Simulation summary

WSTe (P-3m1), two-dimensional structure, 2-layer by r²SCAN => CBM depth below vacuum 3.10 eV
In4AlAs2Sb3 (Cm), (010)-oriented surface, 8.9 Å thick layer by HSE06 => CBM depth below vacuum 3.63 eV
beta-trigermanium tetranitride (P63/m), (0001)-oriented surface, 7.8 Å thick layer by HSE06@PBE => CBM depth below vacuum 5.03 eV
Ga2SeS (P-3m1), two-dimensional structure, 1-layer slab by HSE06@PBE (remark: doubtful) => CBM depth below vacuum 3.55 eV
PbF4 (I4/mmm), sheet, 1 layer by PBE0@PBE => CBM depth below vacuum 7.18 eV
Ag2AlGaAs2I2 (C2), (100) surface, 9.2 Å film by PBEsol+D3 => CBM depth below vacuum 4.10 eV
zinc-blende gallium monoarsenide (F-43m), (110)-oriented surface, 4.0 Å thick layer by PBEsol => CBM depth below vacuum 3.73 eV; vs experiment: electron affinity = 4.07 eV (single crystal, (110) face, photoelectric threshold minus gap)
beta-InSe (P63/mmc), sheet, 3 layers by PBE0@PBE => CBM depth below vacuum 4.22 eV; vs experiment: InSe (layered, R3m): electron affinity = 4.45 eV (few layers)
Zr2Pt2GeSi (R3m), (11-20) surface, 8.7 Å film by PBE => CBM depth below vacuum 3.85 eV
GePtS2Se2, sheet by PBEsol => CBM depth below vacuum 4.75 eV
InGaSe2 (R3m), two-dimensional structure, 2-layer by PBE+D3(BJ) (remark: doubtful) => CBM depth below vacuum 4.36 eV
ScInGa2O6 (P-3m1), (10-10)-oriented surface, 11.5 Å thick layer by PBE => CBM depth below vacuum 4.41 eV
silver monochloride, slab cut parallel to the (001) plane, roughly 11 Å in thickness, outermost Ag sites occupied by Na by PBEsol => CBM depth below vacuum 2.96 eV
orthorhombic magnesium germanium nitride (Pna21), (100)-oriented surface, 13.9 Å thick layer by HSE06@PBE => CBM depth below vacuum 3.20 eV
Bi3SbSe6, two-dimensional structure by PBE => CBM depth below vacuum 4.99 eV
In2CS (R3m), (11-20)-oriented surface, 5.8 Å thick layer by r²SCAN => CBM depth below vacuum 4.26 eV
Sb2SeTe2 (Pm), sheet, 1 layer by LDA (remark: doubtful) => CBM depth below vacuum 4.71 eV
rock-salt SrS (Fm-3m), (110) surface, 4.2 Å film by r²SCAN => CBM depth below vacuum 1.59 eV
InAl2N3 (Cmc21), (110)-oriented surface, 9.8 Å thick layer by PBE => CBM depth below vacuum 3.81 eV
H2MnO2, V_Mn^{0} defect in a sheet, cell size N_atoms = 35 by r2SCAN+rVV10 (remark: not the ground state) => CBM depth below vacuum 2.42 eV
rutile rhodium(IV) oxide, (001)-oriented surface, 6.2 Å thick layer by PBE => CBM depth below vacuum 5.23 eV
GaAl2P2N (Imm2), (100)-oriented surface, 9.0 Å thick layer by r²SCAN => CBM depth below vacuum 4.24 eV
Bi2Sb4Te9 (C2/m), two-dimensional structure, 2-layer by PBEsol+D3 => CBM depth below vacuum 4.19 eV
cassiterite (tin(IV) oxide), (110)-oriented surface, 10.2 Å thick layer by PBE => CBM depth below vacuum 6.53 eV; vs experiment: SnO2 (P42/mnm): electron affinity = 4.5 eV
GeSi2N4 (P21/m), (010)-oriented surface, 7.4 Å thick layer by PBE => CBM depth below vacuum 4.71 eV
1T-hafnium(IV) selenide, two-dimensional structure, 4-layer by PBE => CBM depth below vacuum 5.08 eV
BAlP2 (R3m), (11-20)-oriented surface, 5.3 Å thick layer by revTPSS => CBM depth below vacuum 3.92 eV
In2SeS (P3m1), sheet, 3 layers by PBE+D3 (remark: doubtful) => CBM depth below vacuum 4.88 eV
MoSeTe (P3m1), two-dimensional structure, 2-layer by HSE06@PBE => CBM depth below vacuum 3.21 eV
Cd2STe (P3m1), (11-20)-oriented surface, 8.6 Å thick layer by LDA => CBM depth below vacuum 4.24 eV
gamma-copper monobromide (F-43m), (110)-oriented surface, 12.1 Å thick layer by PBE+D3 => CBM depth below vacuum 4.04 eV
HfSSe (P3m1), two-dimensional structure, 5-layer by r²SCAN (remark: doubtful) => CBM depth below vacuum 5.03 eV